Compound & Space group & System & experimental value & Theory & Remark & Highest zone-center phonon [cm⁻¹] \\
\hline
molybdenum chromium nitride (Mo$_3$CrN$_4$) & P2/m & - & - & SevenNet-0 (machine-learned potential) & without LO-TO splitting & 615 \\
rock-salt indium nitride & - & - & InN (F-43m): highest zone-centre phonon 457 cm⁻¹ (film, Raman scattering) & DFT (r2SCAN) & doubtful; without LO-TO splitting & 289 \\
ordered Mo$_{0.75}$W$_{0.25}$S$_2$ & Imm2 & - & - & optB88-vdW & without LO-TO splitting & 451 \\
zirconium cobalt boride (ZrCo$_3$B$_2$) & P6/mmm & +2% uniaxial strain along [11-20], other dimensions held & - & DFT (PBEsol) & without LO-TO splitting & 657 \\
ordered Sn$_{0.5}$Ge$_{0.5}$Se & Pmc2$_1$ & - & - & DFT (LDA) & without LO-TO splitting & 215 \\
SnSeTe & - & free-standing 2D crystal, +1.2% biaxial strain in its plane & - & MACE-MPA-0 (machine-learned potential) & without LO-TO splitting & 190 \\
Pb2SnTiO6 & Imm2 & - & - & DFT (PBEsol) & without LO-TO splitting & 773 \\
AlSb (aluminum antimonide) & - & at 4.5 GPa & AlSb (F-43m) at ambient pressure: highest zone-centre phonon 319 cm⁻¹ (infrared reststrahlen reflectivity) & DFT (LDA) & without LO-TO splitting & 348 \\
ordered Hf$_{0.25}$Zr$_{0.75}$O$_2$ & Pmm2 & - & - & DFT (PBE) & without LO-TO splitting & 676 \\
silicon-II & - & +4.5% uniaxial strain along [110] & unstrained Si (diamond cubic, Fd-3m): highest zone-centre phonon 520 cm⁻¹ (single crystal, micro-Raman) & DFT (PBEsol) & without LO-TO splitting & 312 \\
InGaSe2 & R3m & +1.5% uniaxial strain along [1-100] & - & DFT (LDA) & without LO-TO splitting & 268 \\
Cu2O & Pn-3m & +3% uniaxial strain along [111], other dimensions held & unstrained Cu2O (cuprite, Pn-3m): highest zone-centre phonon 605 cm⁻¹ (single crystal, infrared reflectance with Kramers-Kronig transformation) & DFT (PBEsol) & without LO-TO splitting & 625 \\
hafnium zirconium tin oxide (Hf$_2$ZrSnO$_8$) & Pmm2 & - & - & DFT (PBEsol) & without LO-TO splitting & 670 \\
B$_2$NP & P-4m2 & - & - & DFT (PBE) & without LO-TO splitting & 896 \\
Sc-Cu compound ScCu$_2$ & I4/mmm & +1.6% biaxial strain in the (001) plane & - & DFT (PBE) & without LO-TO splitting & 253 \\
B$_2$AsPO$_8$ & I-4 & - & - & MACE-MPA-0 (machine-learned potential) & without LO-TO splitting & 1107 \\